DFT results

Crystal, Space group, Functional, Volume [Å³ per atom], lab value
rubidium cyanate, Pnma, r²SCAN, 22.8, -
rhodium ditelluride, Pnma, r²SCAN, 24.3, RhTe2 (Pa-3): volume = 22.27 Å³/atom (diffraction)
Y2NbRu3, P63/mmc, r²SCAN, 18.6, -
PaGeAs, P4/nmm, r²SCAN, 21.8, -
ZrCuSi, P4/nmm, r²SCAN, 15.6, -
CsTh2S6, Immm, r²SCAN+rVV10, 27.1, -
K3Cd16, P4/nnc, r²SCAN, 25.6, -
NiFe2TiO6, R3, r²SCAN+U, 10.1, -
BP3N6, P6_3/m, r²SCAN, 10.8, -
K2Hg7, P-3m1, r²SCAN, 29.4, -
Rb2CaHfO4, P2/c, r²SCAN, 16.0, -
NbMoCo, Fmmm, r²SCAN, 14.6, -